formula, symmetry, theory, remark, result, expt.
trirutile Cr2WO6, -, hybrid DFT (HSE06), -, calculated least direct gap 3.15 eV; density 6.87 g/cm³; energy above competing phases 0 meV/atom, density 6680 kg/m³
Ti3SiB5, Cmcm, DFT (r2SCAN), -, bulk modulus 233 GPa, -
BaTa2S4, Pbcm, hybrid DFT (HSE06), -, calculated least direct gap 1.05 eV, -
Y5SiS4, I4/m, DFT (r2SCAN), -, volume 22.0 Å³/atom, -
SrZn15S16, Pc, r2SCANh, -, density 4.06 g/cm³, -
B4AsP3, I-42m, hybrid DFT (HSE06), -, calculated band gap 1.90 eV, -
NaLi3TiTeSe3, P212121, r2SCAN+rVV10, -, magnetic moment 0.00 μB/atom, -
Mg2Al7, P-31m, DFT (r2SCAN), -, volume 17.3 Å³/atom, -
L10 MnGa, P4/mmm, DFT (r2SCAN), -, magnetic moment 0.00 μB/atom, -
ordered Ga0.5Al1.5O3, Pc, hybrid DFT (HSE06), -, calculated least direct gap 6.26 eV; calculated band gap with spin-orbit coupling 6.26 eV, "Ga0.5Al1.5O3 (alloy, R-3c): band gap 7.88 eV (film, XPS energy-loss onset)"
LaP5, P21/m, DFT (r2SCAN), -, magnetic moment 0.00 μB/atom, -
MgGa2Se4, P2/m, rev-vdW-DF2, -, calculated least direct gap 1.05 eV, "MgGa2Se4 (defect chalcopyrite-like, tetragonal, I-4): band gap 2.96 eV (powder, 300 K, UV-Vis-NIR diffuse reflectance)"
KDySe2, R-3m, hybrid DFT (HSE06), 4f levels left out, calculated least direct gap 3.58 eV; calculated band gap with spin-orbit coupling 2.54 eV, -
ZnGaIO6, P321, r2SCAN+rVV10, -, magnetic moment 0.00 μB/atom, -
Bi2Po, P21/m, r2SCAN+rVV10, -, bulk modulus 25 GPa, -
CoAlO3, R-3, hybrid DFT (HSE06), -, calculated band gap 4.54 eV, -